- CuF3 [C2/m, monoclinic], -2.4% biaxial strain in the (001) plane: PET-OMat-S+D3(BJ) (machine-learned potential) energy relative to the unstrained cell 5.884 meV/atom, mean in-plane stress, positive in tension -3.159 GPa
- Ba2AsI [R3m, rhombohedral]: MACE-MPA-0 (machine-learned potential) shear modulus (Hill average) 12.19 GPa, Young's modulus (Hill average) 29.62 GPa, elastic constant C11 37.12 GPa, elastic constant C12 11.91 GPa, elastic constant C13 5.94 GPa, elastic constant C33 34.54 GPa
- Cd2CaCs2S4 [C2/m, monoclinic]: r2SCAN meta-GGA density 4.151 g/cm³, mean distance to the nearest neighbour 2.787 Å, lattice constant a 16.05 Å, lattice constant b 4.238 Å, lattice constant c 8.142 Å, β of the conventional cell 107.8 °
- Pd2LaCaAs2 [P-3m1, trigonal]: HSE06 hybrid DFT density of states within about 0.2 eV of the Fermi level 0.208 states/eV per atom
- BaSrCdSb2 [Cmc21]: GLLB-SC calculated smallest direct gap 1.236 eV
- Pd3TeS4Se [R3, rhombohedral]: rVV10 volume 20 Å³/atom
- PbNa2GeTe4 [I-42m, tetragonal]: r2SCAN meta-GGA (remark: doubtful) mean electronic relative permittivity 10.11, long-wavelength refractive index (mean over directions) 3.179
- Cd2SnGeP4 [I-4]: GGA-PBEsol (remark: doubtful) static dielectric constant 15
- MoW2Nb3 [P2/m, monoclinic], +2.25% uniaxial strain along [001]: PET-OMat-S (machine-learned potential) (remark: without LO-TO splitting) highest zone-center phonon 230 cm-1
- Rb2H2S [C2/c, monoclinic]: PET-MAD-S 1.6 (machine-learned potential) formation energy -0.7 eV/atom
- ordered In0.25Al0.75P0.75As0.25 [Pmm2, orthorhombic], at 1.5 GPa: r2SCAN meta-GGA lattice constant a 3.957 Å, lattice constant b 3.957 Å, lattice constant c 11.20 Å, density 3.442 g/cm³, mean distance to the nearest neighbour 2.398 Å, shortest distance from P to its first shell of neighbours 2.367 Å
- ordered Si0.25Ge0.75 [R-3m, rhombohedral]: HSE06 hybrid DFT formation energy 0.0 eV/atom
- MgBa3Se4 [Pm-3m, cubic]: r2SCAN meta-GGA hole mass (harmonic mean over directions) 0.418 m_e
- CuMgF4 [P21/c, monoclinic]: HSE06 hybrid DFT (remark: without LO-TO splitting) highest zone-center phonon 544 cm-1
- ZnNa2SiTe4 [I-4, tetragonal]: HSE06 hybrid DFT calculated band gap 2.5 eV
- Zn3HfCd2 [P4/mmm, tetragonal]: HSE06 hybrid DFT formation energy 0.0 eV/atom
- GaSr2O3H [I4mm, tetragonal]: DFT-LDA (remark: doubtful: it includes the strain energy of another functional's geometry) formation energy -2.4 eV/atom
- Al3W [Pm-3m, cubic], on the lattice of TiAl3: HISS+SOC lowest optical phonon at the zone centre (negative if imaginary) 179.5 cm⁻¹
- LaC [I4/mmm, tetragonal]: optPBE-vdW density of states within about 0.4 eV of the Fermi level 0.720 states/eV per atom
- Cs3FI2 [P-3m1, trigonal]: HSE06 hybrid DFT formation energy -2.0 eV/atom
- PbNa2Cl6 [P-3m1, trigonal]: HSE06 hybrid DFT (remark: doubtful: two programs disagree under PBEsol) volume 35 Å³/atom
- KAsF6 [R-3, rhombohedral]: DFT-LDA calculated band gap 4.7 eV
- TlF [P4/nmm], at 2 GPa: vdW-DF3-opt2 lowest optical phonon at the zone centre (negative if imaginary) 41.08 cm⁻¹
- Ta2O5 [Pmmn], +4.5% biaxial strain in the (001) plane, other dimensions held: DSH calculated band gap 4.3 eV [experimental value: unstrained Ta2O5 (phase not stated): band gap = 3.9 eV]
- Al3PAs2 [I-4m2, tetragonal], at 3 GPa: PET-OMat-S (machine-learned potential) volume 22 Å³/atom
- hexagonal WC [P-6m2, hexagonal], -1.5% biaxial strain in the (11-20) plane: OFR2 density of states within about 0.2 eV of the Fermi level 0.147 states/eV per atom, energy relative to the unstrained cell 13.76 meV/atom, mean in-plane stress, positive in tension -13.94 GPa
- V3TaCN3 [P4mm, tetragonal]: PBEsol+DMFT largest lasting moment of a d shell in the paramagnet 1.435 μB, largest instantaneous moment of a d shell 2.189 μB, mass enhancement of the quasiparticles 2.247
- Y2VCu3 [R-3m], on the lattice of Y2VIr3: GGA-PBEsol density of states within about 0.2 eV of the Fermi level 1.149 states/eV per atom, spin polarisation near the Fermi level 5.30 %, largest spin moment on one atom 1.903 μB
- Li [Im-3m], +2.4% uniaxial strain along [001], other dimensions held: OFR2 density of states within about 0.2 eV of the Fermi level 0.473 states/eV per atom, mean Fermi velocity 8.519 10⁵ m/s, Drude plasma energy (mean over directions) 6.771 eV, Drude plasma energy (in the basal plane) 6.783 eV, Drude plasma energy (along c) 6.746 eV, resistivity times mean free path, ρλ (mean over directions) 9.425 10⁻¹⁶ Ω m² [experimental value: unstrained Li (Im-3m): plasma energy = 6.4 eV (Drude fit to optical data)]
- AlV7 [Cmmm, orthorhombic]: N12 volume 13 Å³/atom
- Ni6VTi [Cmmm, orthorhombic]: r2SCAN meta-GGA volume 11 Å³/atom
- MgHgZn2S4 [I-42m]: GGA-PBEsol bulk modulus 68 GPa